First-principles data

r²SCAN run on GeTeO5 in #4 finished: calculated band gap = 2.5 eV
r2SCAN+rVV10 run on Ta3Ni7 in C2/m finished: volume = 12 Å³/atom
r²SCAN run on Al5Pd2Ba in #99 finished: bulk modulus = 79 GPa
r²SCAN run on CaPd3O4 in Pm-3n finished: volume = 12 Å³/atom; vs measured: volume 11.86 Å³/atom (diffraction)
r²SCAN run on Ta3GeC in Cmcm finished: shear modulus = 120 GPa, Young's modulus = 310 GPa
r2SCAN+rVV10 run on Ba2N in R-3m, (0001) surface finished: surface energy = 0.4 J/m2
r²SCAN run on Heusler Ni2LiGe in #225 finished: density = 7.38 g/cm³, energy above competing phases = 6 meV/atom, cohesive energy = 4.01 eV/atom, states at Fermi level = 0.59 per eV per atom
G0W0 from r2SCAN, with spin-orbit coupling where it matters, at 300 K run on pre-perovskite lead titanium oxide in #87 finished: density-of-states mass of the holes by G0W0 = 1.43 mₑ
TASK run on Ba2P7Br in #11 finished: calculated excess of the least direct gap over the band gap in TASK = 0.29 eV
r2SCAN+rVV10 run on SnZnF4 in #36 finished: calculated band gap = 4.4 eV
r²SCAN run on BiBaNa in #189 finished: lattice thermal conductivity along a at 300 K by the Boltzmann equation in r2SCAN = 1.56 W/(m K), lattice thermal conductivity along b at 300 K by the Boltzmann equation in r2SCAN = 1.56 W/(m K), lattice thermal conductivity along c at 300 K by the Boltzmann equation in r2SCAN = 2.17 W/(m K), free path beyond which half of the heat is carried at 300 K by the Boltzmann equation in r2SCAN = 22.9 nm, mean lattice thermal conductivity with one isotope of each element at 300 K by the Boltzmann equation in r2SCAN = 1.77 W/(m K), share of the heat-carrying phonons' scattering that is by four-phonon collisions at 300 K by the Boltzmann equation in r2SCAN = 12.8 %
r2SCAN+rVV10 run on FeTi2Si2 in #12 finished: width of the hyperbolic range of photon energy = 0.00 eV, chroma C* = 3, lightness L* = 76, redness a* = 0.00, yellowness b* = 3, least plasma energy over polarisations = 1.57 eV
HSE06 run on YLuO3 in #194 finished: calculated band gap = 4.8 eV
r2SCAN+rVV10 run on CePd5Ag2 in I4/mmm finished: net magnetic moment = 0.0 μB/atom
r²SCAN run on Zn3Ni2Sc3 in #63, spin-orbit: if heavy finished: phonon-limited resistivity at 300 K along the best direction in r2SCAN, with any correction for spin-orbit coupling = 51.11 μΩ cm, ratio of the highest to the lowest resistivity by direction in r2SCAN, with any correction for spin-orbit coupling = 4.18, phonon-limited resistivity at 77 K by Ziman's formula in r2SCAN, with any correction for spin-orbit coupling = 16.07 μΩ cm, rise of the phonon-limited resistivity with temperature at 300 K = 0.352 % per K, Drude lifetime of the electrons at 300 K in r2SCAN, with any correction for spin-orbit coupling = 6.2 fs, plasma energy in r2SCAN, with any correction for spin-orbit coupling = 3.06 eV
r²SCAN run on LaNiSb in P63/mmc finished: formation energy = -1.0 eV/atom
r²SCAN run on double perovskite YSr2SbO6(10-1) slab finished: surface energy = 1.4 J/m2
r2SCAN+rVV10 run on Bi5AuBa8(130) slab in #82 finished: surface energy = 0.7 J/m2
TASK run on α-silver gallium oxide finished: calculated excess of the least direct gap over the band gap in TASK = 1.22 eV
a fit to the RPA's screening (on r2SCAN's bands) run on ScInTe3 in Cmc21 finished: inverse range of the screening = 1.16 Å⁻¹
r2SCAN+U run on NiMg14CaO16 in #47 finished: formation energy = -2.9 eV/atom
r2SCAN+U run on VNb2Mg2O8 in #15 finished: formation energy = -2.9 eV/atom
r²SCAN run on SrCaC2O6 in #26 finished: net magnetic moment = 0.0 μB/atom
DD-r2SCANH with spin-orbit coupling run on cesium hydrosulfide in #87 finished: calculated band gap = 5.9 eV